compound & symmetry & theory & result & experiment \\
\hline
paramontroseite vanadium(IV) oxide & - & HSE06 & calculated least direct gap 2.63 eV; density 4.30 g/cm³; energy above competing phases 48 meV/atom & density 4 g/cm³ (paramontroseite, orthorhombic) \\
kaolinite (Al2H4O9Si2) & - & HSE06 & calculated least direct gap 7.17 eV & - \\
Ca3Na6O12U2 & C2, no. 5 & HSE06 & calculated least direct gap 3.79 eV & - \\
Cs5AsS4F2 & Amm2 & HSE06 & calculated least direct gap 3.17 eV & - \\
MgCdO2 & R-3m & HSE06 & calculated least direct gap 3.42 eV & - \\
As2Mg & Pna21, no. 33 & HSE06 & calculated least direct gap 2.01 eV & - \\
ZnInGaO4 & R3m & HSE06 & calculated least direct gap 3.01 eV & ZnInGaO4 (R-3m): band gap 3.27 eV (powder, optical gap) \\
rock-salt calcium monoselenide & Fm-3m, no. 225 & HSE06 & calculated least direct gap 4.03 eV & smallest direct gap 4.9 eV (NaCl structure, 2 K, at X) \\